First-principles data

Cd3HgSTe3 in Pmm2, orthorhombic was studied in DFT (PBEsol), where its average volume per atom equals 31.7 Å3/atom.
Within r2SCAN meta-GGA, Pd3Ga7 in Im-3m is found to have an average volume per atom of 16.9 Å3/atom.
Within PET-OMat-S (machine-learned potential), VSe in Cmcm, orthorhombic (remark: doubtful: it relaxed to a cell whose proportions differ from the given one's by over 8%) is found to have an average volume per atom of 17.9 Å3/atom. Measurements on VSe (P63/mmc) find a volume of 16.59 Å³/atom (diffraction).
Within DFT-LDA, ZrTiN2 in P-6m2, hexagonal is found to have an average volume per atom of 10.3 Å3/atom.
GeSiO4 in C2, monoclinic was studied in SevenNet-0 (machine-learned potential), where its average volume per atom equals 16.3 Å3/atom.
MnFeNi6 in P4/mmm, tetragonal ((001)-plane biaxial strain: +1%) was studied in DFT (PBE), where its average volume per atom equals 11.4 Å3/atom.
PtNiGeSi in Pm (-1.5% biaxial strain in the (010) plane) was studied in MACE-MPA-0 (machine-learned potential), where its average volume per atom equals 14.4 Å3/atom.
Within PET-MAD-S 1.6+D3(BJ) (machine-learned potential), In2GaAlN4 in P3m1 (+1.2% uniaxial strain along [0001]) is found to have an average volume per atom of 13.1 Å3/atom.
Within PET-OMAD-S (machine-learned potential), InTaO2 in R-3m, rhombohedral (at 5 gigapascals) is found to have an average volume per atom of 13.9 Å3/atom.
Within SevenNet-l3i5 (machine-learned potential), HfZr3O8 in I-42m, tetragonal is found to have an average volume per atom of 11.6 Å3/atom.
3C-SiC in F-43m, cubic was studied in DFT (PBEsol), where its average volume per atom equals 10.3 Å3/atom. Experiment gives it a volume of 10.35 Å³/atom (diffraction).
Within PBE+D3, SnS2 in I-42d is found to have an average volume per atom of 27.3 Å3/atom.
TiNbCrN3 in Imm2, orthorhombic was studied in DFT (PBE), where its average volume per atom equals 9.8 Å3/atom.
Within r2SCAN+rVV10, CoNi3Si8 in R-3m, rhombohedral is found to have an average volume per atom of 12.7 Å3/atom.
Within PET-OMat-S (machine-learned potential), NbWSi4 in Amm2, orthorhombic is found to have an average volume per atom of 14.5 Å3/atom.
Sr2Zr2Sb3Cl3 in Amm2, orthorhombic was studied in PET-OMAD-S (machine-learned potential), where its average volume per atom equals 29.4 Å3/atom.